First-principles data

Q: What does DFT-PBE give for a sheet of MgO?
A: The EA is 2.0 eV.

Q: What does DFT-PBEsol give for ZrHfN2 (space group P4/mmm)?
A: The θ_D from elastic constants is 579.0 K.

Task: estimate the HSE06@PBE result for Mg8S7Se (space group P3m1) (+1% uniaxial strain along [1-100], other dimensions held).
Answer: calculated bandgap energy 3.5 eV

Task: estimate the DFT-PBEsol result for Sc3YGaN5 (space group Cm).
Answer: mean bond length between the Y site and its 6 nearest neighbours 2.345 Å

Task: estimate the DFT (LDA) result for TiCo (space group P-6m2).
Answer: average volume per atom 13 Å^3/atom

Q: What does PBE+D4 give for RbLi2Sb (space group Fm-3m) (remark: without LO-TO splitting)?
A: The maximum zone-center phonon frequency (no LO-TO splitting) is 224 cm⁻¹.

Task: estimate the PET-MAD-S 1.6+D3(BJ) (machine-learned potential) result for wurtzite cadmium sulfide ((0001)-plane biaxial strain: -2.4%).
Answer: average volume per atom 24 Å^3/atom
When unstrained CdS (P63mc) is measured, the volume is 25.12 Å³/atom (diffraction).

Task: estimate the DFT (LDA) result for Pb2TiSnO6 (space group I4/m) (+0.5% biaxial strain in the (110) plane).
Answer: strain component in the direction normal to (110) -0.394 %

Task: estimate the DFT-PBE result for K2SnSe3 (space group P-1) (remark: doubtful: it includes the strain energy of another functional's geometry).
Answer: ΔH_f -0.9 eV per atom

Q: What does DFT-PBEsol give for Ga6AlN3As4 (space group R3m) ((0001)-plane biaxial strain: +2%)?
A: The cell length a is 3.731 Å, the lattice parameter c is 62.96 Å, the mass per unit volume is 5.166 g cm⁻³, the mean nearest-neighbor separation is 2.168 Å, the shortest center-to-vertex distance in the N coordination polyhedron is 1.923 Å and the longest N bond length in the first coordination shell is 2.218 Å.

Q: What does HSE06@PBE give for Ga2AlP3 (space group P3m1) (+3.6% shear, axes [11-20] and [1-100])?
A: The calculated bandgap energy is 2.1 eV.

Q: What does DFT (LDA) give for Ti5C2N3 (space group R-3m)?
A: The mean density of states in a window of roughly ±0.2 eV centred on E_F is 0.336 states/eV per atom.

Task: estimate the DFT-r2SCAN result for TaWMo2P4 (space group Pmm2) (+1.6% biaxial strain in the (001) plane).
Answer: mean density of states in a window of roughly ±0.2 eV centred on E_F 0.367 states/eV per atom, energy relative to the unstrained structure 10.80 meV atom⁻¹ and average in-plane stress (tensile positive) 7.246 GPa

Task: estimate the DFT-r2SCAN result for rutile hafnium oxide (space group P42/mnm).
Answer: lowest ω_opt(Γ) (< 0 if imaginary) 100.4 cm⁻¹

Q: What does DFT-PBEsol give for TaWC2 (space group C2/m) (-2.25% biaxial strain in the (001) plane, other dimensions held)?
A: The mean nearest-neighbor separation is 2.131 Å, the shortest center-to-vertex distance in the W coordination polyhedron is 2.118 Å and the longest W bond length in the first coordination shell is 2.262 Å.

Q: What does LAK give for TiMo2NbO8 (space group Cmm2)?
A: The mean density of states in a window of roughly ±0.4 eV centred on E_F is 0.373 states/eV per atom.

Q: What does HSE06@PBE give for GaAl3As4 (space group Amm2)?
A: The calculated bandgap energy is 1.9 eV.
Experiment gives Ga0.25Al0.75As (alloy, F-43m) a band gap of 2.0 eV (300 K, indirect, Schottky barrier photoresponse).

Q: What does DFT-PBEsol give for Sr2SnZrO6 (space group I4/m) (fixed Sr2SnTiO6 cell)?
A: The lowest ω_opt(Γ) (< 0 if imaginary) is -85.25 cm⁻¹, the one-third of the trace of the high-frequency dielectric tensor is 4.306, the directionally averaged long-wavelength refractive index is 2.075 and the optical anisotropy Δn (n_e − n_o) is 0.041.

Q: What does PET-OMat-S (machine-learned potential) give for RuCoB (space group Fmmm)?
A: The Hill shear modulus is 73.94 GPa, the VRH Young's modulus is 202.5 GPa, the Poisson's ratio ν_H in the Hill approximation is 0.369, the speed of sound (longitudinal, polycrystalline) is 6.184 km s⁻¹, the transverse wave speed c_T in a polycrystalline solid is 2.814 km s⁻¹ and the θ_D from elastic constants is 436.5 K.

Q: What does DFT-PBE give for BeZnO2 (space group P3m1) (uniaxial strain ∥ [1-100]: -0.5%)?
A: The average Poisson strain is 0.143 %.

Q: What does rigid-ion Morse (force field) give for Mg2Zn3O5 (space group R-3m)?
A: The average volume per atom is 9 Å^3/atom.

Task: estimate the DFT-PBEsol result for a 2D sheet of WTeO6 (remark: doubtful).
Answer: vacuum work function 9.5 eV

Q: What does MACE-MPA-0 (machine-learned potential) give for Pt3Zn5 (space group Pmm2) ((001)-plane biaxial strain: +1.5%)?
A: The average volume per atom is 15 Å^3/atom.

Task: estimate the DFT (LDA) result for Cr2S3 (space group R-3) (+2.4% uniaxial strain along [0001]).
Answer: largest on-site spin moment 2.041 μB, energy relative to the unstrained structure 2.455 meV atom⁻¹ and uniaxial stress σ (positive in tension) 2.231 GPa
Experiment gives unstrained Cr2S3 (β, R-3) an ordered moment of 1.72 μB (for Cr, 4.2 K, Cr I site).